DFT results

At the r²SCAN level, GaIn2Te2Se (space group P-3m1, #164) ((11-20) in-plane biaxial strain of +1.5%) (remark: doubtful) shows a density of states within about 0.2 eV of the Fermi level of 0.410 states/eV per atom.

Experimentally, Ca3BN3 (P4/mmm) has a volume of 14.78 Å³/atom (diffraction). At the WC level, Ca3BN3 (space group P4/mmm, #123) shows a volume of 14.3 Å³/atom.

According to GGA-PBEsol, Pt2TiHfCa (space group I-4m2, #119) has a density of states within about 0.2 eV of the Fermi level of 0.591 states/eV per atom, a shear modulus (Hill average) of 39.37 GPa, a Young's modulus (Hill average) of 106.6 GPa, an elastic constant C11 of 181.8 GPa, an elastic constant C12 of 86.15 GPa and an elastic constant C13 of 98.14 GPa.

According to HSE, B4PAsSb2 (space group Pmm2, #25) (P = 2 GPa) has a calculated smallest direct gap of 0.868 eV.

At the GGA-PBEsol level, InPO2S2 (space group P1, #1) shows a lowest optical phonon at the zone centre (negative if imaginary) of 84.73 cm⁻¹.

According to HLE16, CaBa2SiO (space group C2/m, #12) has a calculated band gap of 0.29 eV.

According to HSE, BaHfP2O8 (space group P-3m1) (-0.75% biaxial strain in the (0001) plane) has a calculated smallest direct gap of 6.376 eV.

Measurements on unstrained BP (zincblende, F-43m) find a band gap of 2.1 eV (300 K). According to HSE, wurtzite BP (space group P63mc) (+0.8% uniaxial strain along [11-20]) has a calculated band gap of 1.79 eV.

At the GGA-PBEsol level, Bi2AsN (space group P4/mmm, #123) shows a lowest optical phonon at the zone centre (negative if imaginary) of -253.8 cm⁻¹.

At the GGA-PBEsol level, Sc4AsN3 (space group Pm-3m, #221) shows a bulk modulus of 153 GPa.

In the lab, unstrained SnS (Pnma) shows a volume of 24.19 Å³/atom (diffraction). At the GGA-PBEsol level, herzenbergite (SnS) ((010) in-plane biaxial strain of -1.2%) (remark: doubtful: it relaxed to a cell whose proportions differ from the given one's by over 8%) shows a volume of 23.1 Å³/atom.

At the r²SCAN level, half-Heusler BiPdSc shows a formation energy of -0.92 eV/atom.

When Al (Fm-3m) is measured, the plasma energy is 14.8 eV and the product of resistivity and mean free path is 7.6 10⁻¹⁶ Ω m² (single crystal, by Fuchs' model, residual resistivity against thickness). At the rSCAN level, body-centered cubic Al shows a density of states within about 0.2 eV of the Fermi level of 0.395 states/eV per atom, a Drude plasma energy (mean over directions) of 13.68 eV, a resistivity times mean free path, ρλ (mean over directions) of 4.573 10⁻¹⁶ Ω m² and an energy relative to the fcc structure of 127.3 meV/atom.

At the GGA-PBEsol level, GaIn3SeS3 (space group Pm, #6) (-3% biaxial strain in (001), no Poisson relaxation) (remark: doubtful: it relaxed to a cell whose proportions differ from the given one's by over 8%) shows a lowest optical phonon at the zone centre (negative if imaginary) of 41.66 cm⁻¹.

At the GGA-PBEsol level, Sn2CaS3 (space group P-3m1, #164) shows a hole mass (harmonic mean over directions) of 0.178 m_e, a shear modulus (Hill average) of 33.63 GPa, a Young's modulus (Hill average) of 85.31 GPa, an elastic constant C11 of 101.6 GPa and an elastic constant C12 of 33.14 GPa.

At the r²SCAN level, Tl2KNaBr4 (space group Cmmm, #65) shows a mean distance from K to its 6 nearest neighbours of 3.387 Å.

At the SCAN+rVV10 level, FeCl4 (space group Cmmm) shows a largest spin moment on one atom of 3.305 μB.

At the HSE12 level, Mn2FeGa (space group F-43m) (-2% biaxial strain in the (001) plane) (remark: doubtful) shows an energy relative to the unstrained cell of 1.726 meV/atom and a mean in-plane stress, positive in tension of -1.005 GPa.

At the HSE level, PdIr2La2 (space group C2/m, #12) shows a volume of 21.8 Å³/atom.

Measurements on RhMo (phase not stated) find a band gap of 0 eV (a metal, no gap). At the HSEsol level, RhMo (space group P4/mmm, #123) shows a calculated band gap of 0.00 eV.

According to r²SCAN, Al3RhIr2 (space group Cmmm, #65) has a density of 11.79 g/cm³, a mean distance to the nearest neighbour of 2.582 Å, a lattice constant a of 4.225 Å, a lattice constant b of 12.68 Å, a lattice constant c of 2.988 Å and a mean distance from the Ir site to its 8 nearest neighbours of 2.590 Å.

At the GGA-PBEsol level, NbScO4 (space group P2/c, #13) (in the AlNbO4 lattice) shows a lowest optical phonon at the zone centre (negative if imaginary) of -118.5 cm⁻¹, a mean electronic relative permittivity of 5.705 and a long-wavelength refractive index (mean over directions) of 2.389.

According to mBEEF, Mo3AsP2 (space group P-6m2, #187) (in the Ta3AsP2 lattice) has a density of states within about 0.2 eV of the Fermi level of 0.432 states/eV per atom.

According to r²SCAN, Ag2KCsO4 (space group C2, #5) has a volume of 22.8 Å³/atom.

At the HSE level, SnSi5 (space group I-4m2, #119) shows a calculated smallest direct gap of 0.839 eV and a hole mass (harmonic mean over directions) of 0.194 m_e.

At the HISS level, SnVO2 (space group R-3m, #166) (remark: without LO-TO splitting) shows a highest zone-center phonon of 627 cm-1.

At the r²SCAN level, TlScTe2 (space group R3m) shows a formation energy of -1.09 eV/atom.

At the SevenNet-0 (machine-learned potential) level, AuMoSe4 (space group P2/m, #10) shows a shear modulus (Hill average) of 14.19 GPa, a Young's modulus (Hill average) of 37.63 GPa, a highest zone-centre vibration of the computed cell of 215.5 cm⁻¹, a Poisson's ratio (Hill average) of 0.326, a longitudinal speed of sound in a polycrystal of 2.791 km/s and a transverse speed of sound in a polycrystal of 1.418 km/s.

Experimentally, unstrained ZnGaInO4 (R-3m) has a band gap of 3.27 eV (powder, optical gap). At the optB88-vdW level, ZnGaInO4 (space group R3m, #160) ((11-20) in-plane biaxial strain of -2%) shows a calculated band gap of 1.32 eV.

At the HSE level, BaH2CdO2Cl2 (space group P3m1, #156) (remark: without LO-TO splitting) shows a highest zone-center phonon of 3811 cm-1.

According to HSE, Li5LuF8 (space group I-4m2, #119) (remark: without LO-TO splitting) has a highest zone-center phonon of 557 cm-1.

At the r²SCAN+D3(BJ)-ATM+SOC level, InCuPdTi (space group F-43m, #216) shows a density of states within about 0.2 eV of the Fermi level of 0.484 states/eV per atom and a mean Fermi velocity of 3.523 10⁵ m/s.